First-principles data

When a Ca1 O6 Sr1 Ta1 Y1(100) slab [P-1, #2] is calculated with r2SCAN meta-GGA, the E_surf is 1.3 J m-2.

When Ag1 Ba2 In7 [P-4m2, #115] is calculated with r²SCAN+rVV10, the magnetic moment per atom is 0.0 μ_B/atom.

We ran r2SCAN meta-GGA on Ge1 Sb1 Sm2 [Cmcm, #63] and found that its ρ is 7.33 g/cm3, its formation energy with respect to competing phases is 65 meV atom⁻¹ and its DOS at E_F is 0.38 per eV per atom.

We ran r2SCAN meta-GGA on Fe2 Mn1 Si1 [Ama2, #40] and found that its V/N is 12 Å³ per atom. In experiments on Fe2 Mn1 Si1 (Fm-3m), the volume is 10.92 Å³/atom (diffraction).

When AgSbO3 [R-3c] is calculated with r2SCAN meta-GGA, the ρ is 7.75 g/cm3, the formation energy with respect to competing phases is 87 meV atom⁻¹ and the atomisation energy per atom is 3.85 eV per atom.

When alpha-NaFeO2-type SrHfN2 is calculated with r2SCAN meta-GGA, the calculated direct band gap is 1.23 eV.

When C26 Nb21 Sc6 [Fm-3m, #225] is calculated with DFT-LDA, the bulk elastic modulus is 292 GPa.

We ran r2SCAN meta-GGA on GaAsO4 (gallium orthoarsenate) [C2221, #20] and found that its magnetic moment per atom is 0.0 μ_B/atom.

When As4 Au1 O32 Pr7 V4 [I-42m, #121] is calculated with r2SCAN meta-GGA, the ρ is 5.31 g/cm3 and the formation energy with respect to competing phases is 48 meV atom⁻¹.

When Cd6 Ge1 Te8 [F-43m, #216] is calculated with r²SCAN+rVV10, the ρ is 5.79 g/cm3, the formation energy with respect to competing phases is 64 meV atom⁻¹ and the atomisation energy per atom is 2.50 eV per atom.

When N17 O4 Zr18 [C2/m, #12] is calculated with r2SCAN meta-GGA, the E_form is -2.1 eV per atom.

When Rb1 S4 Zr2 [P21/m, #11] is calculated with r2SCAN meta-GGA, the magnetic moment per atom is 0.0 μ_B/atom.

We ran r2SCAN meta-GGA on Hg1 Ti1 [P4/nmm, #129] (spin polarization neglected) and found that its V/N is 19 Å³ per atom. Experimentally, Hg1 Ti1 (P4/mmm) has a volume of 18.29 Å³/atom (diffraction).

We ran r2SCAN meta-GGA on La1 N1 O5 Si1 Y2 [Cmc21, #36] and found that its V/N is 14 Å³ per atom.

When ordered BeSe0.5S0.5 [I-42d, #122] is calculated with HSE06 with spin-orbit coupling where it matters, at 300 K, the hole density-of-states effective mass (HSE06) is 0.76 m0.

We ran r²SCAN+U on Bi2 Cl1 Lu1 O4 [P4/mmm, #123] and found that its V/N is 16 Å³ per atom. Experimentally, Bi2 Cl1 Lu1 O4 (P4/mmm) has a volume of 16.18 Å³/atom (diffraction).

We ran r2SCAN meta-GGA on LaHf2Os2 [I4/mmm] and found that its V/N is 22 Å³ per atom.

We ran HSE06 hybrid DFT on Ag2 Cu1 Ta1 Te4 [P-42m, #111] and found that its calculated energy gap is 1.8 eV.

We ran HSEsol on ThZrO4 [P2/c] and found that its calculated energy gap is 6.0 eV.

We ran r2SCAN meta-GGA on a C1 Re4 Ta4(103) slab [P4/mmm, #123] and found that its work function is 4.5 eV.

We ran HSE06 hybrid DFT on Al1 Ca1 Li1 P2 [P2/m, #10] and found that its calculated direct band gap is 1.62 eV.

When GeMoO5 [P4/n] is calculated with r²SCAN+rVV10, the bulk elastic modulus is 54 GPa.

When Ba3 O4 Zn1 [P4/mmm, #123] is calculated with HSE06 hybrid DFT, the calculated direct band gap is 3.31 eV.

We ran r2SCAN meta-GGA on Ba13 O48 Ta16 [Fm-3m, #225] and found that its V/N is 14 Å³ per atom.